Simulation summary

LDA gives a 2D sheet of delta-gallium(II) selenide (P63mc) (3 ML) an electron affinity of 4.2 eV. As measured, GaSe (phase not stated) has an electron affinity of 3.35 eV.
PBEsol gives the (11-20) surface of titanium monoaluminide (TiAl) (P-6m2) (7.1 Å thin film) a density of states within about 0.2 eV of the Fermi level of 0.908 states/eV per atom.
PET-MAD-S 1.6 (machine-learned potential) gives beta-BaZn2As2 (I4/mmm) a volume of 23 Å³ per atom. Experimentally, BaZn2As2 (Pnma) has a volume of 23.19 Å³/atom (diffraction).
PBEsol predicts that the NbSiC2 (11-20) surface (R3m) (4.8 Å thin film) has a mean distance to the nearest neighbour of 1.885 Å, a distance between the film's outermost nuclei of 3.332 Å and a shortest distance between two atoms of 1.817 Å.
r2SCAN+D3(BJ)-ATM predicts that CdMgCl4 (C2/m) has a hole mass (harmonic mean over directions) of 1.510 m_e.
LDA predicts that the In2AlAs2Sb (010) surface (Imm2) (6.5 Å thin film) (remark: doubtful: it includes the strain energy of another functional's geometry) has a surface energy of 0.7 J/m².
PBEsol predicts that the FePtNi (11-20) surface (P3m1) (6.6 Å thin film) has a mean distance to the nearest neighbour of 2.427 Å, a distance between the film's outermost nuclei of 5.286 Å and a shortest distance between two atoms of 2.340 Å.
MS2 gives InAlSb2 (Pmn21) (remark: doubtful: it includes the strain energy of another functional's geometry) a formation energy of -0.1 eV per atom.
PET-MAD-S 1.6 (machine-learned potential) gives LiCaGaAs2 (P3m1) a volume of 21 Å³ per atom.
LDA predicts that a 2D sheet of PtPdS4 (P2/m) (2 ML) has an ionization potential of 5.6 eV.
HSE06 predicts that antiperovskite Co3InN has a net magnetic moment of 0.6 μB per atom.
LDA predicts that a Zn dopant on an Al site (ZnAl) (site 1 of 3) in aluminium oxide (Al2O3) (R-3) (1 out of 16) has a net spin moment of the cell of 0.999 μB and a largest spin moment on one atom of 0.147 μB.
HSE06@PBE predicts that the wurtzite magnesia (10-10) surface (P63mc) (14.3 Å thin film) has an electron affinity of 2.2 eV. Experimentally, MgO (Fm-3m) has an electron affinity of 1 eV.
SevenNet-0+D3(BJ) (machine-learned potential) gives a neutral vacant Sc site (VSc) in Sc2InN3 (I4/mmm) (30-site supercell, all Δμ = 0 relative to the elemental phases) a formation energy of 7.5 eV.
PBE gives LaFeSi (P4/nmm) a density of states within about 0.4 eV of the Fermi level of 0.816 states/eV per atom.
r2SCAN predicts that the fluorite-type cobalt disilicide (111) surface (Fm-3m) (18.4 Å thin film) has a density of states within about 0.2 eV of the Fermi level of 0.452 states/eV per atom.
PBEsol predicts that IrCo2Ag (Pmmm) has a bulk modulus of 182 GPa.
PBEsol predicts that the Cd2AsCl (11-20) surface (R3m) (6.6 Å thin film) has a surface energy of 0.2 J/m².
PBE+rVV10L gives the (001) surface of In (I4/mmm) (6.9 Å film) (remark: doubtful: it includes the strain energy of another functional's geometry) a surface energy of 0.5 J/m². In experiments on In (I4/mmm), the mean surface energy is 0.63 J/m² (generally measured just below the melting point).
PBEsol gives the FeB-type YNi (010) surface (4.1 Å thin film) a mean distance to the nearest neighbour of 2.457 Å, a distance between the film's outermost nuclei of 2.097 Å and a shortest distance between two atoms of 2.291 Å.
LDA gives BiSbSeTe2 (R3m) (remark: doubtful: it includes the strain energy of another functional's geometry) a formation energy of -0.2 eV per atom.
SevenNet-l3i5 (machine-learned potential) gives Ba3SrSn4O12 (Pmm2) a formation energy of -2.2 eV per atom.
PBE gives a Mn dopant on a Si site (MnSi) (site 1 of 3) in ordered Ge0.625Si0.375 (R3m) (1 out of 12) (remark: doubtful: the moment doesn't fit the electron count, so bands are partly filled on this k-mesh) a computed gap between filled and empty levels of 0.000 eV.
rVV10 predicts that a sheet of Bi3Sb3Se4Te5 (Cm) (2 layers) (remark: doubtful) has an electron affinity of 4.6 eV.
PBEsol predicts that a Sc dopant on a Ti site (ScTi) (next to 10 Pd and 4 Ti) in Ti3Pd5 (P4/mmm) (1 out of 12) has a substitution energy of -0.4 eV.
PBEsol gives the HfTi2N3 (001) surface (Immm) (18.3 Å thin film) a surface energy of 3.0 J/m².
PBEsol predicts that a Ge dopant on a Si site (GeSi) (next to 2 Co, 2 Ni and 6 Si) in CoNi3Si8 (Cmmm) (dopant: Ge, 6.25%) has a lattice constant a of 7.608 Å, a lattice constant b of 10.74 Å, a lattice constant c of 3.799 Å, a mean distance from the doped site to its 10 nearest neighbours of 2.555 Å and a change in volume per atom of 1.155 %.
PBE+D3(BJ) predicts that MgCuAs (P4/nmm) has a density of states within about 0.4 eV of the Fermi level of 0.084 states/eV per atom.
PBE gives the Tl2VCS (11-20) surface (P-6m2) (6.9 Å thin film) a largest spin moment on one atom of 1.032 μB.
PW91 predicts that a Ta dopant on a Hf site (TaHf) (site 1 of 3) in Hf5Al2C3 (R-3m) (dopant: Ta, 20%) has a density of states within about 0.4 eV of the Fermi level of 0.312 states/eV per atom.
SevenNet-l3i5+D3(BJ) (machine-learned potential) gives luzonite-type In0.25Ga0.75N a transverse speed of sound in a polycrystal of 3.482 km/s and an elastic Debye temperature of 498.7 K.
r2SCAN+SOC gives P substituting for Ge (site 3 of 3) in SnSi5Ge6 (P31m) (1 in 18) (remark: doubtful: it includes the strain energy of another functional's geometry) a substitution energy of 0.4 eV.